DFT results

[AM05] Al₃PSb₂ in No. 119, +0.5% biaxial strain in the (110) plane: calculated band gap = 0.79 eV
[optB88-vdW] Ca₃ZnAl₃Ge₂ in No. 189: density of states within about 0.2 eV of the Fermi level = 0.338 states/eV per atom
[HISS] orthorhombic ZnSiN2 in Pna21, +1% biaxial strain in the (001) plane, other dimensions held: calculated smallest direct gap = 5.960 eV
[rVV10] PtSeTe in No. 164 (remark: without LO-TO splitting): highest zone-center phonon = 189 cm-1
[PBEsol] chalcopyrite zinc silicon arsenide, at 0.5 GPa (remark: without LO-TO splitting): highest zone-center phonon = 392 cm-1
[HSE06] NbRuCu₂ in No. 123: lowest optical phonon at the zone centre (negative if imaginary) = 148.9 cm⁻¹
[r²SCAN] CsKRb₂Te₂ in No. 164: electron effective mass = 0.26 m_e
[r²SCAN] palmierite-type Ba₃Nb₂O₈ in No. 166, -1% biaxial strain in the (10-10) plane (remark: without LO-TO splitting): highest zone-center phonon = 864 cm-1
[r²SCAN+rVV10+SOC] BaMgCu₂ in No. 166: formation energy = -0.01 eV/atom
[PBEsol] SiGe in No. 156 (remark: without LO-TO splitting): highest zone-center phonon = 478 cm-1 [experimental value: Si0.5Ge0.5 (diamond-type random alloy, Fd-3m): highest zone-centre phonon = 490 cm⁻¹ (film, 300 K, Raman scattering)]
[PET-MAD-S 1.6 (machine-learned potential)] CdGaSn₂ in No. 123 (remark: without LO-TO splitting): highest zone-center phonon = 120 cm-1
[HSE12s+SOC] ZrRu₃O₈ in No. 71 (remark: doubtful): calculated smallest direct gap = 1.128 eV